According to GFN1-xTB (tight binding), CuPt-ordered InP₀.₅As₀.₅ (R3m, No. 160) (remark: without LO-TO splitting) has a highest Γ-point phonon frequency of 326 1/cm.

At the SevenNet-0 (machine-learned potential) level, Ba3TaZr2O9 (P4/mmm) (remark: without LO-TO splitting) shows a highest Γ-point phonon frequency of 580 1/cm.

According to Stillinger-Weber (force field), Cd₃SSeTe (P3m1, No. 156) ((0001) biaxial strain, ε = +1.5%) (remark: without LO-TO splitting) has a highest Γ-point phonon frequency of 342 1/cm.

At the PET-MAD-S 1.6 (machine-learned potential) level, ordered Si₀.₅Ge₂.₅Sb₄ (Pm, No. 6) (remark: without LO-TO splitting) shows a highest Γ-point phonon frequency of 342 1/cm.

At the GGA-PBE level, rutile hafnium oxide (P4₂/mnm, No. 136) ((001) biaxial strain, ε = +2.4%) (remark: without LO-TO splitting) shows a highest Γ-point phonon frequency of 735 1/cm. In the lab, unstrained HfO2 (monoclinic, P21/c) shows a highest zone-centre phonon of 774 cm⁻¹ (highest Raman-active mode, Raman spectroscopy).

According to LDA, ZnMg₂O₃ (I4/mmm, No. 139) (+0.8% axial strain in the [100] direction) (remark: without LO-TO splitting) has a highest Γ-point phonon frequency of 573 1/cm.

At the EAM (force field) level, ordered W₀.₅Mo₀.₅ (Cmmm, No. 65) (+1.5% strain along [001], no Poisson relaxation) (remark: without LO-TO splitting) shows a highest Γ-point phonon frequency of 256 1/cm.

According to GGA-PBE, zinc-blende aluminum phosphide (F4̄3m, No. 216) (+2.4% axial strain in the [110] direction) (remark: without LO-TO splitting) has a highest Γ-point phonon frequency of 427 1/cm. Experiment gives unstrained AlP (zincblende, F-43m) a zone-centre TO phonon of 54.5 meV.

At the GGA-PBEsol level, WTi (Cmmm, No. 65) (remark: without LO-TO splitting) shows a highest Γ-point phonon frequency of 241 1/cm.

According to PET-OMat-S (machine-learned potential), Hf₃Si₃N₈ (Pm, No. 6) (remark: without LO-TO splitting) has a highest Γ-point phonon frequency of 948 1/cm.

At the r²SCAN level, Cd₂SbTaAs₄ (Pmm2, No. 25) (remark: without LO-TO splitting) shows a highest Γ-point phonon frequency of 271 1/cm.

At the r²SCAN level, NaCuTe (P4/nmm) (remark: without LO-TO splitting) shows a highest Γ-point phonon frequency of 166 1/cm.

According to BLYP, rock-salt scandium monosulfide ((110) biaxial strain, ε = +1.5%) (remark: without LO-TO splitting) has a highest Γ-point phonon frequency of 267 1/cm.

At the PET-OMAD-S+D3(BJ) (machine-learned potential) level, ordered Sn₀.₂Si₀.₈C (R3m, No. 160) (remark: without LO-TO splitting) shows a highest Γ-point phonon frequency of 915 1/cm.

According to MACE-MPA-0 (machine-learned potential), SnZn3Zr4O12 (Im-3) (remark: without LO-TO splitting) has a highest Γ-point phonon frequency of 688 1/cm.

At the GGA-PBE level, δ2-molybdenum mononitride (external pressure of 7.5 GPa) (remark: without LO-TO splitting) shows a highest Γ-point phonon frequency of 631 1/cm.

At the MACE-MPA-0+D3(BJ) (machine-learned potential) level, ordered In₀.₂₅Ga₀.₇₅Te₀.₂₅Se₀.₇₅ (P3m1, No. 156) (remark: without LO-TO splitting) shows a highest Γ-point phonon frequency of 278 1/cm.

At the PET-MAD-S 1.6 (machine-learned potential) level, alpha-bismuth triborate ((100) biaxial strain, ε = +2.25%) (remark: doubtful: it relaxed to a cell whose proportions differ from the given one's by over 8%; without LO-TO splitting) shows a highest Γ-point phonon frequency of 1433 1/cm. Measurements on unstrained BiB3O6 (C2) find a highest zone-centre phonon of 1484 cm⁻¹ (single crystal, 300 K, polarized infrared reflectivity).

According to GGA-PBE, RhRu₃ (P6̄m2, No. 187) ((0001) biaxial strain, ε = -1%) (remark: without LO-TO splitting) has a highest Γ-point phonon frequency of 255 1/cm.

At the PET-OMat-S (machine-learned potential) level, ordered Cd₀.₇₅Zn₀.₂₅S (P4̄3m, No. 215) (biaxially strained by +1% in the (001) plane, cell otherwise fixed) (remark: without LO-TO splitting) shows a highest Γ-point phonon frequency of 273 1/cm.

At the WC level, B4 zinc oxide ((0001) biaxial strain, ε = +1.5%) (remark: without LO-TO splitting) shows a highest Γ-point phonon frequency of 534 1/cm. Experiment gives ZnO (P63mc) a highest zone-centre phonon of 552 cm⁻¹ (the silent B1 mode, at 10 K, by inelastic neutron scattering, on a single crystal).

At the PET-MAD-S 1.6 (machine-learned potential) level, Al2Cu (P-3m1) (remark: without LO-TO splitting) shows a highest Γ-point phonon frequency of 350 1/cm.

According to LDA, CsAsCl₄ (Cmmm, No. 65) (remark: without LO-TO splitting) has a highest Γ-point phonon frequency of 287 1/cm.

At the Tersoff (force field) level, Si3C (P-4m2) (+1.2% biaxial strain in the (001) plane) (remark: without LO-TO splitting) shows a highest Γ-point phonon frequency of 844 1/cm.

At the GGA-PBE level, InY₃N₄ (R3̄m, No. 166) (remark: without LO-TO splitting) shows a highest Γ-point phonon frequency of 553 1/cm.

At the LDA level, dhcp copper (+1.5% strain along [112̄0], no Poisson relaxation) (remark: without LO-TO splitting) shows a highest Γ-point phonon frequency of 269 1/cm.

At the PET-OMAD-S (machine-learned potential) level, Pb₄PtRh (I422, No. 97) (remark: without LO-TO splitting) shows a highest Γ-point phonon frequency of 143 1/cm.

At the GGA-PBE level, a sheet of TaSe2 (+1.5% uniaxial strain along a shortest lattice vector) (remark: without LO-TO splitting) shows a highest Γ-point phonon frequency of 249 1/cm.

According to r²SCAN, Pd₂ThH₂ (P6/mmm, No. 191) (remark: without LO-TO splitting) has a highest Γ-point phonon frequency of 1286 1/cm.

At the PET-OMAD-S (machine-learned potential) level, gamma-CuTi-type AgZr ((100) biaxial strain, ε = -1.5%) (remark: without LO-TO splitting) shows a highest Γ-point phonon frequency of 214 1/cm.

At the GGA-PBEsol level, ordered InSe₀.₂₅S₀.₇₅ (Pm, No. 6) (remark: without LO-TO splitting) shows a highest Γ-point phonon frequency of 308 1/cm.

At the r²SCAN level, TiAl (titanium aluminide) (P6̄m2, No. 187) ((112̄0) biaxial strain, ε = +1.6%) (remark: without LO-TO splitting) shows a highest Γ-point phonon frequency of 334 1/cm.